Cu1 La1 O1 Se1(100) surface (P4/nmm), slab thickness = 6.0 Å
functional: HSE03
electron affinity χ: 2.10 eV

Al2 As1 Ga1 P2(010) surface (Imm2), slab thickness = 5.9 Å
functional: DFT (PBEsol)
electron affinity χ: 5.04 eV

Ga2 N1 P1(11-20) surface (P3m1), slab thickness = 5.3 Å
functional: PBE+D3(BJ)
electron affinity χ: 4.29 eV

Bi2PV3C6, sheet
functional: DFT (PBEsol)
remark: doubtful
electron affinity χ: 5.43 eV

Bi1 O4 P1 S4 Ta2 (Cm), nanosheet, layer number N = 1
functional: PBE+D3(BJ)
remark: doubtful
electron affinity χ: 3.98 eV

α-quartz SiO2(0001) surface (P3221), slab thickness = 12.7 Å
functional: DFT-LDA
electron affinity χ: 4.42 eV
measured: SiO2 (amorphous): electron affinity 0.9 eV (300 K, approximate)

Al3 As2 Sb1(11-20) surface (P3m1), slab thickness = 8.3 Å
functional: HSE06 hybrid DFT
electron affinity χ: 3.95 eV

Cl3 H1 Rb4(110) surface (P4/mmm), slab thickness = 9.7 Å
functional: PBE+D3(BJ)
electron affinity χ: 0.85 eV

MoTe4Br, sheet
functional: DFT-LDA
electron affinity χ: 4.34 eV

InSe (R3m), sheet, 3 layers
functional: PBE+D3(BJ)
electron affinity χ: 4.65 eV
measured: InSe (layered, R3m): electron affinity 4.45 eV (few layers)

ScAlN2 (R-3m), (10-10) surface, 3.5 Å film
functional: RPBE
electron affinity χ: 2.50 eV

ordered SnS1.5Se0.5 (Pmc21), nanosheet, 2 ML
functional: PBE+D3(BJ)
remark: doubtful
electron affinity χ: 5.57 eV